{"formula": "HgZn2S3", "sg": "P3m1", "xc": "Stillinger-Weber (force field)", "C44 [GPa]": 22.01, "Poisson's ratio ν_H in the Hill approximation": 0.357, "v_L (polycrystal) [km/s]": 4.702, "v_t (polycrystal) [km/s]": 2.215, "θ_D from the mean sound velocity [K]": 267.0}
{"formula": "Al2SbP", "sg": "R-3m", "xc": "DFT (PBEsol)", "C13 [GPa]": 59.05, "C33 [GPa]": 135.4, "C44 [GPa]": 40.33, "Poisson's ratio ν_H in the Hill approximation": 0.357, "v_L (polycrystal) [km/s]": 5.169, "v_t (polycrystal) [km/s]": 2.441}
{"formula": "γ-TiAl", "sg": "P4/mmm", "case": "-1.5% biaxial strain in the (001) plane", "xc": "DFT (r2SCAN)", "cell volume per atom [Å^3/atom]": 15.8}
{"formula": "rock-salt rubidium chloride", "xc": "DFT (PBE)", "G_Hill [GPa]": 7.67, "VRH-averaged elastic modulus E [GPa]": 19.51, "C11 [GPa]": 31.78, "C12 [GPa]": 5.44, "C44 [GPa]": 5.26, "Poisson's ratio ν_H in the Hill approximation": 0.271, "observed": "shear modulus 7.5 GPa (cubic, 293 K, polycrystalline average calculated from single-crystal elastic data), Young's modulus 21 GPa (cubic, polycrystal, 293 K), C11 37.49 GPa (single crystal, 259 K), C12 6.47 GPa, C44 4.75 GPa (rock salt, single crystal), Poisson's ratio 0.297 (rock salt, 295 K, Hill average from single-crystal stiffnesses, ultrasonic pulse)"}
{"formula": "MgAgSb", "sg": "F-43m", "xc": "DFT (PBEsol)", "bulk modulus K [GPa]": 67}
{"formula": "LiBiSe2", "sg": "R-3m", "xc": "DFT (PBEsol)", "cell volume per atom [Å^3/atom]": 23.4}
{"formula": "B1 calcium sulfide", "xc": "DFT (PBEsol)", "remark": "without LO-TO splitting", "highest optical phonon frequency at Γ [1/cm]": 231, "observed": "highest zone-centre phonon 229 cm⁻¹ (single crystal, infrared reflection)"}
{"formula": "GaAlO3", "sg": "R3m", "xc": "HSE06@PBE", "calculated VBM–CBM gap [eV]": 3.63, "observed": "GaAlO3 (alloy, R-3c): band gap 6.45 eV (film, XPS energy-loss onset)"}